DFT-PBEsol run on HfGeO4 (hafnium germanate) (Cmmm, no. 65), -3.6% biaxial strain in the (100) plane, other dimensions held finished: theoretical band gap = 1.75 eV
DFT-PBEsol run on PdFe2Te4 (C2/m) finished: net magnetic moment = 0.32 μB/atom
DFT-PBEsol run on Ba2 Cu1 P2 (Cmc21, no. 36) finished: formation energy = -0.77 eV/atom
HISS run on Al3 Cu2 Ru1 (P-3m1, no. 164) finished: volume = 13.0 Å³/atom
MACE-MPA-0 (machine-learned potential) run on Ca2 Co1 O6 P1 (Fm-3m, no. 225) finished: lowest optical phonon at the zone centre (negative if imaginary) = -163.5 cm⁻¹
rSCAN run on Ba2 In1 O6 W1 (Fm-3m, no. 225) finished: formation energy = -2.60 eV/atom
DFT (r2SCAN) run on NbS2 (niobium disulphide), isolated sheet, +2% uniaxial strain in its plane, at right angles to a shortest lattice vector finished: density of states within about 0.2 eV of the Fermi level = 0.636 states/eV per atom, energy relative to the unstrained cell = 3.031 meV/atom, uniaxial stress, positive in tension = 1.646 N/m
PET-OMat-S (machine-learned potential) run on 4H-silicon finished: elastic constant C44 = 58.02 GPa, Poisson's ratio (Hill average) = 0.213, Vickers hardness (empirical estimate) = 9.678 GPa, longitudinal speed of sound in a polycrystal = 8.770 km/s, transverse speed of sound in a polycrystal = 5.298 km/s, elastic Debye temperature = 637.9 K; vs measured: Si (Fd-3m): Poisson's ratio 0.28 (298 K), microindentation hardness 11.27 GPa, longitudinal speed of sound 8.47 km/s, Debye temperature 645 K (single crystal, 280 K); Si (cubic, Fd-3m): transverse speed of sound 5.3 km/s
DFT (r2SCAN) run on CrB-type manganese monoboride, +3% biaxial strain in the (001) plane finished: net magnetic moment = 1.15 μB/atom; vs measured: unstrained MnB (Cmcm): saturation moment per atom 0.77 μB (10 K, vibrating-sample magnetometry)
DD-r2SCANH run on Li5BiO5 (C2/m) finished: theoretical band gap = 4.04 eV
DFT-PBEsol run on Ba1 Hf2 O6 Sr1 (P4/mmm, no. 123) finished: density = 8.044 g/cm³, mean distance to the nearest neighbour = 2.223 Å, lattice constant a = 4.121 Å, lattice constant c = 8.241 Å, mean distance from the Hf site to its 6 nearest neighbours = 2.060 Å
rVV10 run on YFeC2 (P4/nmm) finished: orbital moment of the most magnetic element = 0.030 μB, Poisson's ratio (Hill average) = 0.286, longitudinal speed of sound in a polycrystal = 6.860 km/s, transverse speed of sound in a polycrystal = 3.757 km/s, elastic Debye temperature = 548.6 K
MACE-MPA-0 (machine-learned potential) run on CoPtRh3Al3 (P4mm) finished: bulk modulus = 203 GPa
HSE06+D3 run on ordered BBr1.5I1.5 (P-6, no. 174), at 1 GPa finished: theoretical band gap = 3.49 eV
hybrid DFT (HSE06) run on Mn1 Ni1 O7 V2 (C2, no. 5) (remark: not the ground state; doubtful: it relaxed to a cell whose proportions differ from the given one's by over 8%) finished: volume = 12.4 Å³/atom
MS0 run on C14H8N2Se3 (Pca21, no. 29), at 4 GPa finished: hole mass (harmonic mean over directions) = 2.573 m_e
PBEsol+SOC run on Pd2 Sb1 Sc1 (Immm, no. 71) finished: formation energy = -0.85 eV/atom
rVV10 run on C9H11NS3 (P1) finished: volume = 11.2 Å³/atom
DFT (r2SCAN) run on HfPdNi2Si4 (Pm), +2.4% uniaxial strain along [001] (remark: doubtful: this method may have relaxed the cell to another structure than the given one) finished: density of states within about 0.2 eV of the Fermi level = 0.359 states/eV per atom, energy relative to the unstrained cell = 2.318 meV/atom, uniaxial stress, positive in tension = 2.522 GPa
DFT-PBEsol run on Cd1 Ge1 Mg1 (F-43m, no. 216), +2.25% uniaxial strain along [111] finished: volume = 22.0 Å³/atom
r2SCAN+D4 run on C7H7NO2S4 (P21/c, no. 14) finished: volume = 12.0 Å³/atom; vs measured: volume 11.97 Å³/atom (100 K, diffraction)
hybrid DFT (HSE06) run on Ca2Nb2O7 (calcium pyroniobate) (C2/m, no. 12), +2% biaxial strain in the (001) plane, other dimensions held finished: theoretical smallest direct gap = 5.769 eV
MACE-MPA-0 (machine-learned potential) run on Ga1 Pt1 V6 (Pm-3, no. 200) finished: longitudinal speed of sound in a polycrystal = 5.332 km/s, transverse speed of sound in a polycrystal = 2.817 km/s, elastic Debye temperature = 391.0 K
SG4 run on D019 V3Sn, -1.5% biaxial strain in the (0001) plane, other dimensions held finished: density of states within about 0.2 eV of the Fermi level = 1.357 states/eV per atom, energy relative to the unstrained cell = 8.405 meV/atom, mean in-plane stress, positive in tension = -5.829 GPa
DFT (r2SCAN) run on ordered V3Te0.5Se0.5 (P3, no. 143), at 12 GPa finished: density of states within about 0.4 eV of the Fermi level = 0.545 states/eV per atom
DFT (LDA) run on Fe3Ir13 (Amm2) finished: net magnetic moment = 0.36 μB/atom
MACE-MPA-0 (machine-learned potential) run on Ir2 Zn1 Zr2 (P4/mbm, no. 127) (remark: without LO-TO splitting) finished: highest zone-center phonon frequency = 184 cm-1
PBEsol+D3 run on Ca6 O2 Si1 Sn1 (P4/mmm, no. 123), +2.4% biaxial strain in the (110) plane finished: volume = 21.4 Å³/atom
SevenNet-0 (machine-learned potential) run on TiTaCr4 (F-43m) finished: volume = 13.7 Å³/atom
hybrid DFT (HSE06) run on Cd1 Hg1 S1 Se1 (P3m1, no. 156) finished: mean electron effective mass = 0.08 m_e
r2SCANh run on Ca2 N4 Ti1 Zr1 (P4mm, no. 99) finished: theoretical smallest direct gap = 2.090 eV
BEEF-vdW run on Fe1 Ge2 Mg6 (P-62m, no. 189) finished: net magnetic moment = 0.18 μB/atom